First-principles data

| Compound | Symmetry | System | measured | Theory | Remark | Volume per atom [Å³/atom] |
|---|---|---|---|---|---|---|
| ordered Hg$_{0.25}$Zn$_{0.75}$S | Pm | at 6 GPa | - | PBE+D3 | - | 19.8 |
| AlN$_{7}$Sc$_{6}$ | C2/m | - | - | r2SCAN+rVV10 | - | 10.9 |
| Pb$_{2}$SSe$_{5}$Sn$_{4}$ | Cm | -1% uniaxial strain along [001] | - | MACE-MPA-0 (machine-learned potential) | - | 28.0 |
| ordered Sn$_{0.3125}$Ge$_{0.6875}$ | P3m1 | at 3 GPa | - | PBEsol | - | 25.2 |
| O$_{2}$W | P6$_{3}$/mmc | - | O2W (P21/c): volume 11.09 Å³/atom (diffraction) | optB88-vdW | - | 11.5 |
| CoFeNi$_{2}$ | R$\bar{3}$m | -0.5% biaxial strain in the (0001) plane | - | EAM (force field) | - | 11.0 |
| Li4SrSe2Br2 | P4/mmm | +1.5% uniaxial strain along [110] | - | PET-OMAD-S (machine-learned potential) | - | 25.1 |
| MgZrRuIn | P4mm | - | - | PET-MAD-S 1.6 (machine-learned potential) | - | 19.2 |
| ordered Ta$_{0.5}$Nb$_{0.5}$P | P$\bar{6}$ | - | - | PBEsol | - | 17.6 |
| ordered GaP$_{0.5}$As$_{0.5}$ | P3m1 | - | - | PET-OMAD-S (machine-learned potential) | - | 21.4 |
| InPS$_{2}$ | P$\bar{6}$m2 | - | - | PBE | - | 21.4 |
| YBCO (YBa2Cu3O7) | - | - | volume 13.24 Å³/atom (diffraction) | PBE | - | 13.9 |
| AsGaInSb | R3m | - | - | LDA | - | 27.6 |
| Ag$_{3}$In$_{3}$SbSn | Pmm2 | +2.4% uniaxial strain along [010] | - | MACE-MPA-0 (machine-learned potential) | doubtful: it relaxed to a cell whose proportions differ from the given one's by over 8% | 24.4 |
| AsCoO$_{7}$Y$_{2}$ | Imma | - | - | PBE+U | - | 11.6 |
| MnNTi | I$\bar{4}$m2 | - | - | MACE-MPA-0 (machine-learned potential) | - | 11.4 |
| BePb$_{2}$SrTi | P4/nmm | - | - | PET-OMat-S (machine-learned potential) | - | 24.9 |
| GaHfO$_{6}$Ta | P4$_{2}$nm | at 7.5 GPa | - | PBE | - | 11.3 |
| NiP | Cmcm | - | NiP (Pbca): volume 12.72 Å³/atom (diffraction) | LDA | - | 11.5 |
| Sr2NbSnO6 | P4/mmm | - | - | PBE | - | 13.9 |
| WTeO6 | P4/mmm | - | - | MACE-MPA-0 (machine-learned potential) | - | 14.1 |
| HgZn4Te5 | I-4 | - | - | Stillinger-Weber (force field) | - | 29.4 |
| Tl3I2Br | P-6m2 | - | - | PET-OMAD-S (machine-learned potential) | - | 38.7 |
| CdGeSe$_{2}$ | I4/mcm | - | - | rev-vdW-DF2 | - | 22.8 |
| GeSnO4 | Cmmm | - | - | PET-MAD-S 1.6 (machine-learned potential) | - | 10.7 |
| Cr$_{3}$HfNa$_{2}$O$_{8}$ | R$\bar{3}$m | - | - | PBE+U | - | 12.1 |
| ordered Zr$_{1.5}$Ti$_{0.5}$N | Pm | +2.4% biaxial strain in the (010) plane | - | PET-MAD-S 1.6 (machine-learned potential) | - | 15.7 |
| Ge$_{2}$O$_{8}$TiZr | P2 | +1.5% biaxial strain in the (001) plane | - | PBE | - | 12.2 |
| BaO$_{6}$SrZr$_{2}$ | P4/mmm | - | - | SevenNet-l3i5+D3(BJ) (machine-learned potential) | - | 14.8 |
| Al$_{6}$SSe$_{5}$ | Cm | - | - | PET-OMat-S+D3(BJ) (machine-learned potential) | - | 24.0 |
| Ge$_{2}$SbTa | R3m | +2% biaxial strain in the (0001) plane | - | PBE | - | 22.1 |
| ordered Sn$_{0.5}$Ge$_{0.5}$ | F$\bar{4}$3m | - | - | GFN1-xTB (tight binding) | - | 28.3 |